Hf2ZrS6 (#8) was studied in vdW-DF, where its cell volume per atom equals 23.3 Å3/atom.

Hf2ZrIn3 (#65) was studied in PET-OMat-S (machine-learned potential), where its wavenumber of the lowest-lying optical phonon at the Brillouin zone centre (negative if imaginary) equals 100.0 cm^-1.

Ba3MgO4 (Pmmm) was studied in HSE06, where its computed direct band gap equals 3.043 eV.

BaLa2Cd (#99) was studied in AM05 (remark: doubtful), where its ⟨v_F⟩ equals 2.740 10⁵ m/s.

Within TASK, K4ZnNiSe4 (C2/m) (remark: doubtful) is found to have a harmonic mean of the directional hole effective masses of 0.672 m_0.

Within HISS+SOC, LaNbO4 (I41/a) (+1.5% uniaxial strain along [001]) is found to have a computed bandgap energy of 6.59 eV. As measured, LaNbO4 (C2/c) has an optical gap of 4.35 eV (from a fit that allows for excitons, at an unstated temperature, by diffuse reflectance, on a powder).

ordered Sn0.25Ge0.625Si0.125 (#156) was studied in r²SCAN (remark: without LO-TO splitting), where its ω_max(Γ) equals 379 cm^-1.

Mg4RhAg (#123) was studied in PBEsol, where its formation enthalpy equals -0.27 eV per atom.

CsRb2MgBr5 (Immm) (+1.5% biaxial strain in the (100) plane) was studied in HSE06, where its computed direct band gap equals 4.967 eV.

Within MACE-MPA-0 (machine-learned potential), Ti2S (#194) is found to have a wavenumber of the lowest-lying optical phonon at the Brillouin zone centre (negative if imaginary) of 97.60 cm^-1.

Within LDA, ordered Ta0.5Nb0.5Pt (#12) is found to have a density of electronic states g(E) within roughly 0.4 eV on either side of the Fermi level of 0.792 states/eV per atom.

Within r²SCAN, KCdSbI5Br (#1) is found to have a wavenumber of the lowest-lying optical phonon at the Brillouin zone centre (negative if imaginary) of 24.31 cm^-1, an average ε_∞ of 4.319 and a polarization-averaged long-wavelength refractive index of 2.078.

Ir3Zn (#123) was studied in MACE-MPA-0 (machine-learned potential), where its cell volume per atom equals 14.4 Å3/atom.

ZnMgO2 (Pmmn) was studied in PBEsol, where its computed bandgap energy equals 2.32 eV. Experimentally, ZnMgO2 (alloy, P63mc) has a band gap of 4.5 eV (film).

Within PBEsol, Sr4Sc4InGa3 (I4mm) is found to have a longitudinal sound speed in the polycrystalline material of 3.985 km s⁻¹, an isotropic aggregate V_S of 2.216 km s⁻¹ and an elastic Debye temperature θ_D of 240.3 K.

Hg3BiClI2 (Pm) was studied in r²SCAN+SOC (remark: doubtful: the gap is so narrow that the bands may be crossed or inverted), where its computed direct band gap equals 0.112 eV.

Within PET-OMat-S (machine-learned potential), Ba2MnCo3Sb4 (#21) is found to have a cell volume per atom of 23.4 Å3/atom.

Sr2Se3 (#109) was studied in PET-OMat-S (machine-learned potential), where its bulk modulus K equals 34 GPa.

LaCuPt2Zn2 (#66) was studied in HSE06, where its computed bandgap energy equals 0.00 eV.

RbNaS (P4/nmm) (+1% uniaxial strain along [001], other dimensions held) was studied in r²SCAN, where its energy relative to the unstrained structure equals 0.130 meV per atom and its uniaxial normal stress (compression negative) equals 0.372 GPa.

Within r²SCAN, GaAlN2 (P3m1) (-2.4% biaxial strain in the (10-10) plane) is found to have a lattice parameter c of 4.974 Å, a density ρ of 4.904 g cm⁻³, a mean NN distance of 1.882 Å, a minimum distance from Ga to its nearest neighbors of 1.914 Å, a maximum first-shell Ga–neighbour separation r_max of 1.937 Å and an ε_zz (z normal to the (10-10) plane) of 1.536 %.

Within PBEsol, chalcopyrite-type CuPN2 (+1.6% axial strain in the [001] direction) is found to have a wavenumber of the lowest-lying optical phonon at the Brillouin zone centre (negative if imaginary) of 119.5 cm^-1, a mean κ_lat (T = 300 K) of 15.64 W m⁻¹ K⁻¹, a κ_L perpendicular to c at room temperature of 14.41 W m⁻¹ K⁻¹, a κ_L,c(300 K) of 18.09 W m⁻¹ K⁻¹ and an average lattice thermal conductivity of the isotopically pure crystal at room temperature of 15.71 W m⁻¹ K⁻¹.

Within PBEsol, lanthanum arsenate (#141) is found to have a cell volume per atom of 14.8 Å3/atom.

CuGePTe (#160) was studied in SevenNet-0 (machine-learned potential), where its cell volume per atom equals 23.6 Å3/atom.

TiV3C2P2 (#156) was studied in r²SCAN, where its cell length a equals 3.092 Å, its lattice parameter c equals 10.98 Å, its density ρ equals 5.234 g cm⁻³ and its mean NN distance equals 2.166 Å.

Nb2Ga3Pd3 (#21) was studied in r²SCAN, where its density of electronic states g(E) within roughly 0.4 eV on either side of the Fermi level equals 0.711 states/eV per atom and its max. Γ phonon freq. (computed cell) equals 230.4 cm^-1.

Within PBEsol, InAl3As3N (#6) is found to have a density of electronic states g(E) within roughly 0.2 eV on either side of the Fermi level of 0.104 states/eV per atom.

Within r²SCAN+D3(BJ), BaSrZnSi (#160) (remark: doubtful: it includes the strain energy of another functional's geometry) is found to have a formation enthalpy of -0.38 eV per atom.

Within PET-OMat-S (machine-learned potential), In2Al3As3Bi2 (R3m) is found to have an elastic stiffness c44 of 16.66 GPa, a Hill-averaged Poisson ratio of 0.334, a longitudinal sound speed in the polycrystalline material of 3.455 km s⁻¹, an isotropic aggregate V_S of 1.724 km s⁻¹ and an elastic Debye temperature θ_D of 186.7 K.

Within OFR2, manganese diboride (#194) (in the WB2 lattice) is found to have a density of electronic states g(E) within roughly 0.4 eV on either side of the Fermi level of 0.509 states/eV per atom, a spin polarization near the Fermi level of 11.29 % and a maximum local spin moment of 2.710 μB. In the lab, unstrained MnB2 (P6/mmm) shows an ordered moment of 2.6 μB (for Mn, 77 K).

HgCu (P-6m2) was studied in HSE06 (remark: doubtful), where its ⟨v_F⟩ equals 15.07 10⁵ m/s.

PtAl4 (I4/mmm) was studied in EAM (force field), where its wavenumber of the lowest-lying optical phonon at the Brillouin zone centre (negative if imaginary) equals 83.63 cm^-1.